| compound | symmetry | system | functional | remark | result | lab value |
|---|---|---|---|---|---|---|
| Ti2NbCoIr2Al6 | Amm2 | - | HSE06 hybrid DFT | - | electronic density of states near the Fermi level (within about 0.4 eV) 0.363 states/eV per atom; mixing energy relative to Ti3CoIr2Al6 and Nb3CoIr2Al6 in the Cmmm structure -12.58 meV/atom | - |
| ZnAl4P4S | R3m | - | r2SCAN meta-GGA | - | min. optical phonon freq. at Γ (imag. as negative) 64.10 1/cm | - |
| NaZnCdAlSe3S | P1 | - | DFT (PBEsol) | - | static εr 9.1 | - |
| H4GeNCl3 | R3 | at 1 GPa | PBEsol+D3(BJ) | - | min. optical phonon freq. at Γ (imag. as negative) 65.72 1/cm | - |
| gallium aluminum phosphide (GaAlP2) | R3m | - | DFT (PBEsol) | - | ΔEf -0.49 eV atom⁻¹ | - |
| TlGa3Al2As6 | P3m1 | on the lattice of TlGa3Al2P6 | HSE06 hybrid DFT | - | theoretical direct gap Eg,dir 0.908 eV | - |
| titanium iron cobalt silicide (TiFeCoSi) | F-43m | (001)-plane biaxial strain: +1.5% | vdW-DF | - | magnetic moment per atom 0.25 μB per atom | unstrained TiFeCoSi (F-43m): saturation moment per atom 0.3108 μB (magnetometry) |
| SnWS2Se2 | P-6m2 | - | r2SCAN+rVV10 | without LO-TO splitting | highest-frequency Γ mode without LO–TO splitting 376 1/cm | - |